We ran DFT-r2SCAN on NbRhCoGa [F-43m] and found that its lattice constant a is 6.100 Å. When Ag16La4Ca4Si15Ge [I4mm] is calculated with DFT-r2SCAN, the lattice constant a is 8.562 Å and the lattice constant c is 21.26 Å. We ran DFT-r2SCAN on GeSi3C3Sn [P1] and found that its lattice constant a is 3.304 Å, its lattice constant b is 5.953 Å and its lattice constant c is 11.74 Å. We ran DFT-PBEsol on Ga2MnTa3C2 [P3m1] and found that its lattice constant a is 6.124 Å and its lattice constant c is 13.01 Å. When BrCl [Cmcm] is calculated with r2SCAN+D3(BJ), the lattice constant a is 6.458 Å, the lattice constant b is 4.610 Å, the lattice constant c is 7.700 Å, the density is 3.342 g/cm³, the mean distance to the nearest neighbour is 2.395 Å and the mean distance from Cl to its 2 nearest neighbours is 2.395 Å. When Y6CaSe8 [Fm-3m] is calculated with DFT-r2SCAN, the lattice constant a is 11.50 Å. In experiments on CuUP2 (I4/mmm), a = 3.803 Å (tabulated in-plane U-U distance). We ran DFT-PBEsol on CuUP2 [I4/mmm] and found that its lattice constant a is 3.722 Å and its lattice constant c is 18.19 Å. When PtNi [P2/m] is calculated with DFT-PBEsol, the lattice constant a is 6.426 Å, the lattice constant b is 2.684 Å and the lattice constant c is 8.967 Å. When a carbon-on-sulfur substitution (C_S) in SnY5S4 [I4/m] (site fraction 1/12) is calculated with DFT-r2SCAN, the lattice constant a is 8.948 Å, the lattice constant c is 5.699 Å, the mean distance from the doped site to its 6 nearest neighbours is 2.560 Å and the change in volume per atom is -0.972 %. When a lithium-on-copper substitution (Li_Cu) in Zn5CuNi2 [I4/mmm] (site fraction 1/4) is calculated with DFT-r2SCAN, the lattice constant a is 5.302 Å, the lattice constant c is 7.044 Å, the mean distance from the doped site to its 12 nearest neighbours is 2.612 Å and the change in volume per atom is 0.235 %. When ordered TiGe0.5Si1.5 [Pmm2] is calculated with DFT-r2SCAN, the lattice constant a is 2.981 Å, the lattice constant b is 3.434 Å, the lattice constant c is 8.474 Å, the density is 4.836 g/cm³, the mean distance to the nearest neighbour is 2.657 Å and the shortest distance between two atoms is 2.628 Å. We ran DFT-r2SCAN on a mercury-on-lithium substitution (Hg_Li) in BeLiSb [Cmc21] (site fraction 1/8) and found that its lattice constant a is 4.217 Å, its lattice constant b is 7.308 Å, its lattice constant c is 6.865 Å, its mean distance from the doped site to its 14 nearest neighbours is 3.102 Å and its change in volume per atom is 4.153 %. We ran DFT-r2SCAN on a germanium-on-aluminum substitution (Ge_Al) in Al3RhHf2 [R-3m] (8.33% Ge substitution) and found that its lattice constant a is 5.251 Å, its lattice constant c is 12.51 Å, its mean distance from the doped site to its 6 nearest neighbours is 2.626 Å and its change in volume per atom is -0.317 %. When an iodine-on-tellurium substitution (I_Te) (site 1 of 4) in ordered GeS0.25Te0.75 [Cm] (site fraction 1/12) is calculated with DFT-r2SCAN, the lattice constant a is 23.93 Å, the lattice constant b is 8.179 Å, the lattice constant c is 4.381 Å, the mean distance from the doped site to its 6 nearest neighbours is 3.260 Å and the change in volume per atom is 0.053 %. When Ba4SbI5 [C2/m] is calculated with DFT-r2SCAN, the lattice constant a is 21.86 Å, the lattice constant b is 5.102 Å, the lattice constant c is 9.781 Å, the density is 4.194 g/cm³, the mean distance to the nearest neighbour is 3.485 Å and the β of the conventional cell is 108.6 °. When W substituting for V in Ti3VC2N2 [P4/mmm] (1 in 4) is calculated with DFT-r2SCAN, the lattice constant a is 4.235 Å, the lattice constant c is 4.275 Å, the mean distance from the doped site to its 6 nearest neighbours is 2.143 Å and the change in volume per atom is 0.936 %. We ran DFT-r2SCAN on a titanium-on-arsenic substitution (Ti_As) in ZrBaAs2O8 [P-3] (site fraction 1/6) and found that its lattice constant a is 5.404 Å, its lattice constant c is 7.567 Å, its mean distance from the doped site to its 4 nearest neighbours is 1.806 Å and its change in volume per atom is 1.697 %. When NiCo2Fe3 [P3m1] is calculated with DFT-PBEsol (remark: not the ground state), the lattice constant a is 2.442 Å, the lattice constant c is 12.03 Å, the density is 9.198 g/cm³, the mean distance to the nearest neighbour is 2.430 Å and the shortest distance between two atoms is 2.419 Å. When a silicon-on-aluminum substitution (Si_Al) in AlCuRhTi [F-43m] (site fraction 1/8) is calculated with DFT-r2SCAN, the lattice constant a is 6.036 Å, the mean distance from the doped site to its 8 nearest neighbours is 2.584 Å and the change in volume per atom is -0.521 %. We ran DFT-r2SCAN on a silver-on-gold substitution (Ag_Au) in Au2Ni [I4/mmm] (site fraction 1/18) and found that its lattice constant a is 2.876 Å, its lattice constant c is 10.98 Å, its mean distance from the doped site to its 12 nearest neighbours is 2.812 Å and its change in volume per atom is -0.088 %. We ran DFT-r2SCAN on a platinum-on-copper substitution (Pt_Cu) in CuAgSc4 [P4/mmm] (site fraction 1/4) and found that its lattice constant a is 3.345 Å, its lattice constant c is 11.06 Å, its mean distance from the doped site to its 8 nearest neighbours is 2.827 Å and its change in volume per atom is 0.108 %. We ran DFT-r2SCAN on a palladium-on-ruthenium substitution (Pd_Ru) in Ru2SrGeP [I4mm] (site fraction 1/10) and found that its lattice constant a is 4.153 Å, its lattice constant c is 10.73 Å, its mean distance from the doped site to its 4 nearest neighbours is 2.465 Å and its change in volume per atom is 0.290 %. We ran DFT-r2SCAN on a manganese-on-aluminum substitution (Mn_Al) (next to 1 C and 3 N) in Al8C3N4 [R-3m] (site fraction 1/24) and found that its lattice constant a is 3.228 Å, its lattice constant c is 55.18 Å, its mean distance from the doped site to its 4 nearest neighbours is 2.046 Å and its change in volume per atom is 0.583 %. We ran DFT-PBEsol on ordered Hg0.25Zn0.75Te [Pmm2] and found that its lattice constant a is 4.356 Å, its lattice constant b is 8.727 Å, its lattice constant c is 6.170 Å, its density is 6.423 g/cm³, its mean distance to the nearest neighbour is 2.647 Å and its mean distance from Zn to its 4 nearest neighbours is 2.632 Å.